First-principles data

DFT-PBE run on C14 WBe2 (P63/mmc) finished: formation enthalpy = -0.30 eV/atom
DFT-r2SCAN run on Bi2Fe2Al2O9 (Pbam) finished: computed smallest direct gap = 1.75 eV
DFT-HSE06 run on KPtTlH6 (F-43m, #216) finished: computed VBM–CBM gap = 3.26 eV
DFT-HSE06 run on Ti2SiO6 (C222, #21) finished: atomic volume = 17.5 Å³/atom
DFT-r2SCAN run on Fe3As (Fm-3m, #225) (remark: the magnetic order is undecided) finished: total magnetic moment per atom = 1.86 μB per atom
r2SCAN+rVV10 run on Janus SnSeS (P3m1, #156) finished: formation enthalpy = -0.47 eV/atom
DFT-r2SCAN run on FeNiSi2 (P1, #1) (remark: the magnetic order is undecided) finished: total magnetic moment per atom = 0.00 μB per atom
DFT-r2SCAN run on LiNbB3H (Cmcm, #63) finished: incompressibility = 111 GPa
DFT-PBE run on MnNi6Ge4Si2 (P6/mmm, #191) finished: formation enthalpy = -0.29 eV/atom
DFT-PBE run on Ta2MoRh (Fm-3m, #225) finished: atomic volume = 16.5 Å³/atom
r2SCAN+U+rVV10 run on Cs2VI2Cl3 (Cmmm, #65) finished: formation enthalpy = -1.66 eV/atom
r2SCAN+U fit to orders run on CoF3 (cobalt trifluoride) (Imma, #74) finished: spin-wave bandwidth (total-energy mapping method) = 78 meV, Curie-Weiss temperature from energy mapping = -653 K, magnon velocity vm by energy-mapping analysis = 28.4 km s⁻¹, mean-field Néel temperature T_N from energy mapping = 606 K
DFT-PBE run on GdRu4Si4 (P4/nmm, #129) finished: largest atom-resolved magnetic moment = 6.95 Bohr magnetons, saturation magnetisation μ_0M_s = 0.00 T, spin polarization ratio at the Fermi energy (absolute value) = 0.0 %, ferromagnetic stabilization energy relative to the lowest competing magnetic order = -1 meV per magnetic atom
G₀W₀@r2SCAN run on BPS4 (boron thiophosphate) (I-4, #82), start: r²SCAN finished: lowest direct Eg^QP (G0W0 from r2SCAN) = 3.83 eV, minimum direct gap minus fundamental gap from G0W0 on top of r2SCAN = 0.00 eV; vs measured: BPS4 (alloy, Ibam): band gap = 3.3 eV (UV-vis-NIR spectroscopy)
r2SCAN+U run on RbCo2F6 (P42/mmc) finished: crystal density = 4.15 g/cc
HSE06+D3 run on MgB4O6(OH)2 (P2) finished: computed smallest direct gap = 8.12 eV, crystal density = 2.88 g/cc, E_compound − E_competing phases = 75 meV per atom
r2SCAN+rVV10 run on NaBeBO3 (P21/c, #14) finished: computed VBM–CBM gap = 5.46 eV
r2SCAN+D4 run on YBr3 (yttrium bromide) (Fddd, #70) finished: atomic volume = 35.8 Å³/atom
DFT-PBE run on CsSnF3 (cesium tin fluoride) (R3m, #160) finished: atomic volume = 24.1 Å³/atom; vs measured: CsSnF3 (P21/c): volume = 22.72 Å³/atom (296 K, diffraction)
DFT-r2SCAN run on BaGeO2(OH)2 (Fdd2, #43) finished: crystal density = 4.41 g/cc, E_compound − E_competing phases = -19 meV per atom, E_coh per atom = 4.71 eV/atom
DFT-r2SCAN run on Na3MgF5 (P63/mcm) finished: computed VBM–CBM gap = 5.75 eV
DFT-HSE06 run on WSeBr3 (C2/m, #12) finished: computed VBM–CBM gap = 1.79 eV
DFT-PBE run on CsNi2PdS4 (Cmmm, #65) finished: atomic volume = 25.8 Å³/atom
DFT-r2SCAN run on TlAgF6 (P4212, #90) finished: total magnetic moment per atom = 0.00 μB per atom